Calculations on alpha-PbO2-type SnO₂ (Pbcn) (uniaxial strain ε = -2.25% along [100]) with r²SCAN yield a lattice constant a of 4.625 Å, a lattice constant b of 5.800 Å, a lattice constant c of 5.277 Å, a density of 7.072 g/cm³, a mean distance to the nearest neighbour of 2.033 Å and a shortest distance from Sn to its first shell of neighbours of 2.033 Å. When SnO2 (Pbcn) is measured, a = 4.714, b = 5.727, c = 5.214 Å (powder, X-ray diffraction, on the paper's own axes). When unstrained SnO2 (P42/mnm) is measured, the density is 7 g/cm³ (288 to 298 K).
With PBEsol, we obtain for ordered Sn₀.₅₆₂₅Si₀.₄₃₇₅ (Cm) (biaxial ε_∥ = +3.6%, (001) plane) a lattice constant a of 8.887 Å, a lattice constant b of 8.859 Å, a lattice constant c of 11.69 Å, a density of 4.564 g/cm³, a mean distance to the nearest neighbour of 2.597 Å and a shortest distance from Si to its first shell of neighbours of 2.439 Å.
Calculations on NaAu (Fd-3m) with PBEsol yield a lowest optical phonon at the zone centre (negative if imaginary) of 85.22 cm⁻¹.
Calculations on Zn₃S₂Se (P3m1) (biaxial ε_∥ = +2.4%, (0001) plane) with MACE-MPA-0 (machine-learned potential) yield a volume of 22.1 Å³ per atom.